Compound  Symmetry  Theory  Volume [Å³/atom]  experimental value
Al2VO4(PO4)  No. 5  r2SCAN+U  16.6  -
K2NiF4  No. 139  r²SCAN  14.9  volume = 14.99 Å³/atom (diffraction)
LaY3Be2O8  No. 4  r²SCAN  11.4  -
ilmenite-type LiTaO3  No. 148  r²SCAN  11.2  LiTaO3 (R3c): volume = 10.57 Å³/atom (293 K, diffraction)
Cr2O(PO4)  No. 15  r2SCAN+U  11.2  -
NaYb4O4F  No. 87  r²SCAN  13.8  -
LuAgMo2O8  I-4  r2SCANh  12.5  -
Li9Pd2O4F5  No. 71  r2SCAN+rVV10  9.1  -